Within DFT (PBE), La2MgIn9 (P-3m1) (-1.5% biaxial strain in the (0001) plane) is found to have a volume per atom of 26.4 Å³ per atom.

ordered Ge0.75Sn0.25 (P-4m2, no. 115) was studied in GFN1-xTB (tight binding), where its volume per atom equals 26.1 Å³ per atom.

ZrNbN2 (P4/mmm, no. 123) was studied in DFT (PBEsol), where its volume per atom equals 11.1 Å³ per atom.

Within DFT (PBEsol), AuAlS3 (Cc) is found to have a volume per atom of 19.4 Å³ per atom.

ordered Sn0.5Si0.5C (P3m1, no. 156) (ordering with P3m1 symmetry, 25% of pairs unlike) was studied in DFT (PBE), where its volume per atom equals 13.4 Å³ per atom.

Within r2SCAN+rVV10, TiSnS4 (P2/m, no. 10) is found to have a volume per atom of 21.4 Å³ per atom.

Within DFT (PBEsol), Ni2GaAl2 (P3m1, no. 156) is found to have a volume per atom of 13.5 Å³ per atom.

Within DFT (PBE), ZrTiVN3 (P3m1) is found to have a volume per atom of 10.1 Å³ per atom.

Within SevenNet-0 (machine-learned potential), L10 TiGa (+0.8% (001) biaxial strain) is found to have a volume per atom of 15.8 Å³ per atom.

ordered Zr0.25Ti0.75O2 (P-4m2, no. 115) (uniaxially strained by -1.5% along [001]) was studied in GFN1-xTB (tight binding), where its volume per atom equals 10.9 Å³ per atom.

Within DFT (PBEsol), Ca2Ni6P5 (I4/mmm, no. 139) is found to have a volume per atom of 13.3 Å³ per atom.

Pb3Si5 (Pmm2, no. 25) was studied in DFT (r2SCAN), where its volume per atom equals 26.9 Å³ per atom.

Within PBE+D3(BJ), AuBiH4 (Cmmm) is found to have a volume per atom of 12.7 Å³ per atom.

Na3Cl2Br (P-6m2, no. 187) (-3% (0001) biaxial strain) was studied in DFT (r2SCAN), where its volume per atom equals 22.4 Å³ per atom.

Ba5Nb4MnO15 (R-3m) was studied in PBE+U, where its volume per atom equals 14.4 Å³ per atom.

InGaPAs (Pmm2, no. 25) (-1% (100) biaxial strain) was studied in PET-MAD-S 1.6+D3(BJ) (machine-learned potential), where its volume per atom equals 23.5 Å³ per atom.

Within vdW-DF-C09, B2 MgAg (Pm-3m) (at 8 GPa) is found to have a volume per atom of 16.3 Å³ per atom. As measured, MgAg (Pm-3m) at ambient pressure has a volume of 16.85 Å³/atom (diffraction).

Within DFT (PBEsol), AgAuF4 (I4/mcm) (+2% biaxial strain in the (001) plane) is found to have a volume per atom of 14.8 Å³ per atom. When unstrained AgAuF4 (I4/mcm) is measured, the volume is 15.12 Å³/atom (diffraction).

Within DFT-LDA, MoReSSe3 (P3m1, no. 156) (at 4 GPa) is found to have a volume per atom of 17.7 Å³ per atom.

Within DFT (PBE), ZrTi9Ge6 (Amm2) (+1.6% biaxial strain in the (010) plane) is found to have a volume per atom of 17.0 Å³ per atom.

InGaAl2SbAs3 (Pm) (at 3 GPa) was studied in DFT-LDA, where its volume per atom equals 24.0 Å³ per atom.

Within PET-OMat-S (machine-learned potential), MnNiAgGe (F-43m) is found to have a volume per atom of 14.5 Å³ per atom.

Ga2SiO5 (Pnma, no. 62) (-1% (010) biaxial strain) was studied in GFN1-xTB (tight binding), where its volume per atom equals 12.0 Å³ per atom.

CsYMoWO8 (P3m1) was studied in DFT (PBE), where its volume per atom equals 22.6 Å³ per atom.

Mn3CuZn4 (Cmmm, no. 65) was studied in WC, where its volume per atom equals 12.6 Å³ per atom.

Within DFT-LDA, Ti2Ni2GeSi (Pmn2_1, no. 31) is found to have a volume per atom of 12.8 Å³ per atom.

GdAu2Sn4 (Pnma) was studied in PBE+U, where its volume per atom equals 25.2 Å³ per atom.

ordered Sb2Se1.5Te1.5 (Pm, no. 6) (uniaxially strained by -3% along [100]) was studied in PET-OMAD-S+D3(BJ) (machine-learned potential), where its volume per atom equals 27.0 Å³ per atom.

Within RPBE, Ga5AlNSb5 (Cm, no. 8) is found to have a volume per atom of 27.9 Å³ per atom.

Within DFT (r2SCAN), Nb3W3C4 (P4mm, no. 99) (at 2.5 GPa) is found to have a volume per atom of 12.1 Å³ per atom.

ordered Ge0.125Si0.875 (P-4m2, no. 115) was studied in PET-MAD-S 1.6 (machine-learned potential), where its volume per atom equals 20.5 Å³ per atom.

Within DFT (PBEsol), wurtzite AlP (P63mc) (at 4 GPa) is found to have a volume per atom of 19.6 Å³ per atom.